crystal, symmetry, system, theory, remark, cell volume per atom [Å³/atom], experimental value
Ni4Ag4Ge, I4/mmm, -, DFT-PBEsol, -, 13.7, -
rhombohedral Cu2Te2Se, R-3m, -, DFT-PBEsol, -, 21.3, -
triclinic Al2SnSi3O11, P1, -, HSE06+D3(BJ), -, 13.2, -
Sb4Se3, R-3m, at 1 GPa, optPBE-vdW, -, 28.9, -
hexagonal ordered Si0.5Ge0.5, P-6m2, +1% biaxial strain in the (0001) plane, MACE-MPA-0 (machine-learned potential), -, 22.2, -
monoclinic Mg2RhAl2In, C2/m, -, PET-MAD-S 1.6 (machine-learned potential), -, 18.1, -
MoW2N6, C222, -, DFT-PBEsol, -, 20.7, -
hexagonal ZrTaNb4N6, P-6m2, -, r²SCAN+SOC, -, 10.8, -
triclinic Ga4AlAs2N3, P1, -, DFT-PBEsol, -, 14.9, -
Hf4PbSiAs6, I-42m, -, rMS-RPBEl, -, 19.3, -
monoclinic KNa2TlBrCl3, Pm, -, DFT-HSE06, -, 28.8, -
cubic Sr2MnSO6, Fm-3m, -, DFT-PBEsol, not the ground state, 10.9, -
orthorhombic TiW2C2, Immm, -, DFT-r2SCAN, -, 11.7, -
hexagonal Y2AgAuTe, P-6m2, at 3 GPa, DFT-HSE06, -, 25.5, -
tetragonal Ir3In2Al, P4/mmm, -, DFT-HSE06, -, 15.5, -
orthorhombic LuCo2Ge2, Fmmm, -, HSEsol, -, 14.6, -
rhombohedral NaAlS2, R-3m, -, MACE-MPA-0 (machine-learned potential), -, 18.3, -
rhombohedral AlZn3, R-3m, +1.5% biaxial strain in the (0001) plane, r²SCAN-L, -, 15.2, -
orthorhombic GeClF, Pnma, -, r²SCAN+rVV10, -, 19.1, -
MoRh3Al2, P4/mmm, -, SevenNet-l3i5 (machine-learned potential), -, 14.1, -
tetragonal Sr3LaFe4C4, I4mm, -, DFT-PBEsol, -, 17.3, -
rhombohedral TaW2B6, R-3m, -, DFT-r2SCAN, -, 8.9, -
orthorhombic Ir6Cu3Mg2Zn, Cmm2, -, DFT-PBEsol, doubtful: it relaxed to a cell whose proportions differ from the given one's by over 8%, 13.9, -
orthorhombic lead chloride, -, at 8 GPa, DFT (LDA), -, 21.1, PbCl2 (Pnma) at ambient pressure: volume = 25.91 Å³/atom (diffraction)